Simulation summary

Within r2SCAN meta-GGA, Ti3GaC in P4/mbm is found to have a volume per atom of 14.2 A^3/atom.
Within DFT (PBEsol), ZnWO4 in P2/c is found to have a volume per atom of 11.0 A^3/atom. When it is measured, the volume is 11.03 Å³/atom (diffraction).
TaIrSi in Pnma was studied in r2SCAN+D3(BJ), where its volume per atom equals 14.5 A^3/atom. Experiment gives TaIrSi (Pnma) a volume of 14.64 Å³/atom (diffraction).
Within DFT (PBEsol), NdB3O6 in C2/c is found to have a volume per atom of 10.0 A^3/atom. In experiments on it, the volume is 10.18 Å³/atom (diffraction).
Within DFT (PBEsol), fergusonite TbNbO4 is found to have a volume per atom of 12.2 A^3/atom. In the lab, it shows a volume of 12.99 Å³/atom (296 K, diffraction).
Within MACE-MPA-0 (machine-learned potential), Rh2Pd in P-3m1 is found to have a volume per atom of 14.5 A^3/atom.
ZrCoSi in Pnma was studied in r2SCAN meta-GGA, where its volume per atom equals 14.6 A^3/atom.
Pt2Ni3Cu2Al7 in Amm2 was studied in DFT (PBEsol), where its volume per atom equals 12.8 A^3/atom.
Hf2IrSi2 in Immm was studied in PET-MAD-S 1.6 (machine-learned potential), where its volume per atom equals 16.2 A^3/atom.
Within DFT (PBEsol), Ba2SrGe6 in Immm is found to have a volume per atom of 29.2 A^3/atom.
ordered In0.6Ga0.2Al0.2As0.6Sb0.4 in Cm was studied in MACE-MPA-0+D3(BJ) (machine-learned potential), where its volume per atom equals 28.4 A^3/atom.
Within DFT (PBEsol), ordered Rb0.5K0.5NaSe in P4mm is found to have a volume per atom of 29.4 A^3/atom.
SrPb4Se2S3 in Immm was studied in HSE06 hybrid DFT, where its volume per atom equals 28.0 A^3/atom.
Within SevenNet-l3i5 (machine-learned potential), ordered SrCaSi0.75Ge0.25 in I4mm is found to have a volume per atom of 31.7 A^3/atom.
CaAgNi4 in I-4m2 was studied in SevenNet-0 (machine-learned potential), where its volume per atom equals 14.3 A^3/atom.
ZnInGaSnN4 in Pm was studied in r2SCAN meta-GGA, where its volume per atom equals 13.5 A^3/atom.
Within DFT (PBEsol), Cd2ZnSe3 in Cmc2_1 is found to have a volume per atom of 26.0 A^3/atom.
Within r2SCAN meta-GGA, Sr2GaNbO6 in I4/m is found to have a volume per atom of 12.3 A^3/atom.
Ca4H7F in P-43m was studied in PBEsol+D3, where its volume per atom equals 12.7 A^3/atom.
KLiAgVO4 in I-4 was studied in HSE06 hybrid DFT, where its volume per atom equals 14.0 A^3/atom.
Within DFT (PBEsol), PtGeTe in Pca21 is found to have a volume per atom of 20.4 A^3/atom.
Within DFT (PBEsol), half-Heusler TiNiGe in F-43m is found to have a volume per atom of 14.6 A^3/atom.
Within DFT (PBEsol), MnFe3Ni in R3m (remark: doubtful) is found to have a volume per atom of 10.2 A^3/atom.
Within r2SCAN meta-GGA, Sr2Ni in P-1 is found to have a volume per atom of 37.6 A^3/atom.
Within HSE12, Be6NiO8 in Fm-3m is found to have a volume per atom of 6.5 A^3/atom.
Ti2AgAl3 in Cmmm was studied in r2SCAN+SOC, where its volume per atom equals 16.0 A^3/atom.
Within HSE06 hybrid DFT, chalcopyrite ZnSiP2 in I-42d is found to have a volume per atom of 19.0 A^3/atom.
kermesite (Sb2OS2) in P-1 was studied in rev-vdW-DF2, where its volume per atom equals 21.8 A^3/atom. As measured, Sb2OS2 (P-1) has a volume of 21.36 Å³/atom (diffraction).
Within MACE-MPA-0 (machine-learned potential), Fe3Co3Pt2 in Fmmm is found to have a volume per atom of 12.7 A^3/atom.
Pd3Se in I-4 was studied in DFT (PBEsol), where its volume per atom equals 15.4 A^3/atom.
Sn3ZnO4 in Pm was studied in DFT-LDA, where its volume per atom equals 17.0 A^3/atom.
ordered Si0.5Ge0.5 in P4_122 was studied in WC, where its volume per atom equals 21.4 A^3/atom.